Calculated properties

At the DFT (PBEsol) level, ZrSnGe2O8 in C222 shows an arithmetic mean of the Voigt and Reuss shear moduli of 56.65 GPa, a Hill Young's modulus EH of 153.0 GPa, a maximum phonon frequency at Γ (simulation cell) of 816.2 cm^-1, a mixing enthalpy with respect to I-4m2 SnGeO4 and I-4m2 ZrGeO4 of 8.612 meV atom⁻¹, a Poisson's ratio (Voigt–Reuss–Hill average) of 0.350 and an aggregate compressional wave velocity VP of 6.737 km/s.
According to MACE-MPA-0 (machine-learned potential), Li16Nb2P8O in R-3 has an arithmetic mean of the Voigt and Reuss shear moduli of 29.63 GPa, a Hill Young's modulus EH of 74.27 GPa, a stiffness matrix element C11 of 88.62 GPa, a stiffness matrix element C12 of 27.39 GPa, a stiffness matrix element C13 of 32.26 GPa and a stiffness matrix element C33 of 90.61 GPa.
According to PET-OMat-S (machine-learned potential), Ni6Al7In2 in R3 has an arithmetic mean of the Voigt and Reuss shear moduli of 74.99 GPa, a Hill Young's modulus EH of 187.1 GPa, a maximum phonon frequency at Γ (simulation cell) of 370.5 cm^-1, a mixing enthalpy with respect to P-3m1 Ni2In3 and P-3m1 Ni2Al3 of 23.62 meV atom⁻¹, a Poisson's ratio (Voigt–Reuss–Hill average) of 0.247 and an aggregate compressional wave velocity VP of 6.207 km/s.
In the lab, GaAs (F-43m) shows a shear modulus of 48.8 GPa (zincblende, isotropic polycrystal average), a Young's modulus of 120 GPa (zincblende), a C11 of 118.8 GPa (single crystal, 300 K), a C12 of 53.2 GPa (zincblende, single crystal, pure), a C44 of 59.5 GPa (cubic) and a Poisson's ratio of 0.244 (isotropic average of measured elastic constants). According to DFT (PBE), gallium(III) arsenide (GaAs) has an arithmetic mean of the Voigt and Reuss shear moduli of 40.15 GPa, a Hill Young's modulus EH of 98.86 GPa, a stiffness matrix element C11 of 99.64 GPa, a stiffness matrix element C12 of 42.15 GPa, a stiffness matrix element C44 of 50.22 GPa and a Poisson's ratio (Voigt–Reuss–Hill average) of 0.231.
At the PET-OMat-S (machine-learned potential) level, Ga3AlN3P in P3m1 shows an arithmetic mean of the Voigt and Reuss shear moduli of 73.04 GPa, a Hill Young's modulus EH of 184.0 GPa, a stiffness matrix element C11 of 217.8 GPa, a stiffness matrix element C12 of 77.67 GPa, a stiffness matrix element C13 of 68.40 GPa and a stiffness matrix element C33 of 290.1 GPa.
Experimentally, LiNbO3 (R3c) has a shear modulus of 68 GPa, a Young's modulus of 170 GPa, a C11 of 203 GPa (single crystal), a C12 of 53 GPa (single crystal), a C13 of 75 GPa (single crystal, constant field) and a C33 of 245 GPa (single crystal, constant field). At the DFT (PBEsol) level, trigonal LN shows an arithmetic mean of the Voigt and Reuss shear moduli of 67.22 GPa, a Hill Young's modulus EH of 169.1 GPa, a stiffness matrix element C11 of 202.4 GPa, a stiffness matrix element C12 of 61.29 GPa, a stiffness matrix element C13 of 71.56 GPa and a stiffness matrix element C33 of 237.3 GPa.
According to PET-OMat-S (machine-learned potential), Sc2AlRu in P4/mmm has an arithmetic mean of the Voigt and Reuss shear moduli of 53.22 GPa, a Hill Young's modulus EH of 136.6 GPa, a Poisson's ratio (Voigt–Reuss–Hill average) of 0.283, an aggregate compressional wave velocity VP of 5.891 km/s, an aggregate shear-wave velocity VS of 3.240 km/s and a Debye temperature from elastic constants of 411.4 K.
Experiment gives SnTe (Fm-3m) a shear modulus of 20.8 GPa (isotropic average of measured elastic constants), a Young's modulus of 51.2 GPa (ultrasonic pulse echo), a C11 of 112.5 GPa (298 K), a C12 of 2.1 GPa (298 K), a C44 of 9.7 GPa (single crystal) and a Poisson's ratio of 0.267 (isotropic average of measured elastic constants). According to DFT (PBE), rock-salt tin(II) telluride has an arithmetic mean of the Voigt and Reuss shear moduli of 28.15 GPa, a Hill Young's modulus EH of 68.86 GPa, a stiffness matrix element C11 of 117.6 GPa, a stiffness matrix element C12 of 3.36 GPa, a stiffness matrix element C44 of 16.78 GPa and a Poisson's ratio (Voigt–Reuss–Hill average) of 0.223.